Calculated properties

crystal, space group, method, est. first 4f-to-5d transition energy of Ce(III) in absorption [eV]
Ca2SiO4, Fddd, "PBEsol ΔSCF, scaled to measurement", 3.52
SrAl2S4, Cccm, "PBEsol ΔSCF, scaled to measurement", 3.23